r2SCAN meta-GGA predicts that Ba2Sb2Te5 (P21/c) has an enthalpy of formation of -1.00 eV/atom. r²SCANh predicts that ilmenite silver antimonate (R-3, rhombohedral) has an average volume per atom of 13.7 A^3/atom. As measured, AgSbO3 (Fd-3m) has a volume of 13.44 Å³/atom (298 K, diffraction).